Simulation summary

rocksalt thulium monotelluride, 4f in valence, r2SCAN+U-relaxed structure / HSE06 hybrid DFT / computed bandgap energy: 0.56 eV [experiment: band gap 0.35 eV (optical)]
Pb2V2O5(SeO3)2 in P-1 / HSE06+D3 / computed bandgap energy: 3.71 eV [experiment: Pb2V2O5(SeO3)2 (triclinic): band gap 2.39 eV]
Rb4Ge(P2Se6)2 in Pca2_1 / GGA-PBEsol / computed bandgap energy: 1.36 eV [experiment: Rb4Ge(P2Se6)2 (orthorhombic): band gap 2.0 eV]
calcite-type ferric borate / vdW-DF2 / computed bandgap energy: 0.71 eV
CsGeI3 in R3m, on the r2SCAN+rVV10 structure / B3LYP (remark: it relaxed far from the starting structure) / computed bandgap energy: 1.56 eV [experiment: band gap 1.51 eV (20 K, band-edge photoluminescence peak)]
Cs2AgF4 in Cmce / vdW-DF-cx / computed bandgap energy: 0.41 eV [experiment: Cs2AgF4 (phase not stated): optical gap 2.2 eV (charge-transfer absorption, optical absorption)]
Ca5(BO3)3F in Cm / HSE06 hybrid DFT / computed bandgap energy: 5.98 eV
fangite (Tl3AsS4) / rev-vdW-DF2 / computed bandgap energy: 1.34 eV [experiment: band gap 1.8 eV]
EuCd2P2 in P-3m1 / RPBE / computed bandgap energy: 0.00 eV [experiment: band gap 1.23 eV (4 K, infrared transmission edge)]
rock-salt MgS in Fm-3m / r²SCAN+rVV10 / computed bandgap energy: 3.45 eV
Cs2MgSn3Se8 in P2_12_12_1, at the r2SCAN+rVV10 geometry / PBE0 / computed bandgap energy: 2.81 eV [experiment: band gap 1.92 eV (orthorhombic)]
wurtzite-derived Zn2PN3 / rVV10 / computed bandgap energy: 2.32 eV [experiment: band gap 3.7 eV (powder, diffuse reflectance)]
kesterite copper zinc tin sulfide / r2SCAN meta-GGA / computed bandgap energy: 0.48 eV
Na3Sn2ClF6 in R-3c, structure from r2SCAN relaxation / HLE17 / computed bandgap energy: 4.17 eV [experiment: optical gap 3.88 eV (UV-vis-NIR diffuse reflectance edge)]
ZnB12O14(OH)10 in P21/c, on the r2SCAN+rVV10 structure / B3LYP / computed bandgap energy: 8.18 eV
CrCl2 in Pnnm / HSEsol / computed bandgap energy: 3.57 eV